Computed values

PdK₂P₂ (Cmcm, orthorhombic) was studied in r2SCAN meta-GGA, where its atomic volume equals 26.4 Å³/atom. Experimentally, it has a volume of 26.05 Å³/atom (diffraction).
LuO₂H (Pnma, orthorhombic) was studied in r²SCANh, where its atomic volume equals 10.3 Å³/atom.
δ3-MoN was studied in r2SCAN meta-GGA, where its atomic volume equals 10.0 Å³/atom. In experiments on it, the volume is 10.01 Å³/atom (diffraction).
CuKSe (P4/nmm, tetragonal) was studied in HSE06 hybrid DFT, where its atomic volume equals 23.3 Å³/atom. Measurements on CuKSe (P63/mmc) find a volume of 24.06 Å³/atom (diffraction).
NaSr4O4F (I4/m) was studied in HSEsol, where its atomic volume equals 16.2 Å³/atom.
Within r2SCAN meta-GGA, AlNaCs₂F₆ (Fm3̄m, cubic) (spin polarization neglected) is found to have an atomic volume of 15.9 Å³/atom. As measured, AlNaCs2F6 (R-3m) has a volume of 16.46 Å³/atom (diffraction).
Within HSE06 hybrid DFT, TlGaO2 (I-42d) is found to have an atomic volume of 16.2 Å³/atom.
Within r2SCAN meta-GGA, AlLiRb₂H₆ (P3̄m1, trigonal) is found to have an atomic volume of 14.5 Å³/atom.
OsZrSb (F4̄3m, cubic) was studied in DFT (PBE), where its atomic volume equals 21.6 Å³/atom.
Within DFT (PBE), TiTa2V6 (I41/amd) is found to have an atomic volume of 15.0 Å³/atom.
Within r2SCAN meta-GGA, PtRh2O4 (P42/mmc) is found to have an atomic volume of 12.2 Å³/atom.
VI₃ (P6₃/mcm, hexagonal) was studied in r²SCAN+rVV10, where its atomic volume equals 35.3 Å³/atom.